Calculated properties

Calculations on trigonal TaNbC (space group No. 156) (biaxially strained by +1.5% in the (0001) plane) with GGA-PBE yield a calculated band gap E_g of 0.00 eV.
Calculations on monoclinic InScAl₂N₄ (space group No. 8) with r²SCAN yield a m_e* of 0.28 m₀.
Calculations on fluorite-type SrCl2 (space group Fm-3m) (+2% biaxial strain in the (001) plane, other dimensions held) with r²SCAN+D3(BJ)-ATM (remark: without LO-TO splitting) yield a highest-frequency Γ mode without LO–TO splitting of 184 cm-1.
With GGA-PBEsol, we obtain for tetragonal LiInTa₂N₄ (space group No. 119) (lattice parameters set to LiBiTa₂N₄ values) a DOS within ~0.2 eV of E_F of 0.385 states/eV per atom.
Calculations on tetragonal sodium bismuth sulfide (space group No. 141) with r²SCAN yield a calculated minimum vertical band gap of 1.089 eV. Experiment gives NaBiS2 (alloy, Fm-3m) a band gap of 1.4 eV (nanostructure, optical absorption).
With PET-MAD-S 1.6 (machine-learned potential), we obtain for Al2PAs (space group P-4m2) a V/N of 21.7 Å³/atom.
With LDA, we obtain for trigonal MgZnTe₂ (space group No. 156) (biaxially strained by -2.4% in the (0001) plane) a calculated band gap E_g of 1.55 eV.
With GGA-PBE, we obtain for rhombohedral InGaSe₃ (space group No. 148) a formation energy of -0.42 eV per atom.
With PBE0, we obtain for GaAl3N4 (space group P3m1) (-0.8% uniaxial strain along [0001]) a calculated band gap E_g of 5.69 eV. Experiment gives Al0.75Ga0.25N (alloy, wurtzite, P63mc) a band gap of 5.25 eV (film, 300 K, deep-UV photoluminescence).
With GGA-PBEsol, we obtain for pyrochlore cadmium pyrotantalate (applied [001]–[110] shear of +4.5%) an average nearest-neighbor distance ⟨d_NN⟩ of 2.037 Å, a shortest Cd–neighbor distance in the first coordination shell of 2.214 Å and a first-shell Cd bond distance (max.) of 2.288 Å.
Calculations on monoclinic HfWO₅ (space group No. 6) (biaxially strained by -1% in the (010) plane) with GGA-PBEsol yield an energy relative to the unstrained structure of 4.141 meV/atom and a mean in-plane stress (negative in compression) of -4.299 GPa.
Calculations on defect chalcopyrite cadmium gallium telluride with MACE-MPA-0 (machine-learned potential) yield a stiffness matrix element C44 of 23.10 GPa, a Poisson's ratio ν_H in the Hill approximation of 0.261, a longitudinal wave speed c_L in a polycrystal of 2.955 km s⁻¹, a polycrystalline transverse sound velocity of 1.681 km s⁻¹ and a θ_D from elastic constants of 172.1 K.